DFT results

| Formula | Symmetry | Method | Static dielectric constant | experimental value |
|---|---|---|---|---|
| LuFe2O4 | Pm | r2SCAN+U and HSE06 | 29.1 | LuFe2O4 (rhombohedral layered LuFe2O4, R-3m): static permittivity = 20 (ceramic, broadband dielectric spectroscopy) |
| Sr2YRuO6 | P21/c | r2SCAN and HSE06 | 21.6 | - |
| Gd6IrO12 | R-3 | r2SCAN and PBEsol+U | 21.5 | - |
| BSeF | R3m | r2SCAN and r2SCAN+rVV10 | 5.7 | - |
| Pb2Ti4O9F2 | C2/m | r²SCAN | 63.8 | - |
| Na3ReO5 | P3121 | r²SCAN | 10.2 | - |
| V3O5F | Pmn2_1 | r2SCAN+U and HSE06 | 23.0 | - |
| Mn2PdO6 | C2/m | r2SCAN+U+rVV10 and HSE06 | 13.4 | - |